DFT results

Formula & Space group & System & expt. & Theory & Remark & Average volume per atom [Å3/atom] \\
\hline
Ti3Mo3Al2C4 & P-3m1 & at 4 GPa & - & r2SCAN & - & 12.3 \\
Bi3V3N8 & Pm & - & - & SevenNet-0 (machine-learned potential) & doubtful: it relaxed to a cell whose proportions differ from the given one's by over 8% & 17.0 \\
GaInN2 & R-3m & - & - & PBEsol & - & 11.2 \\
beta-H2NiO2 & - & - & volume 7.80 Å³/atom (293 K, diffraction) & r²SCAN+rVV10 & - & 7.4 \\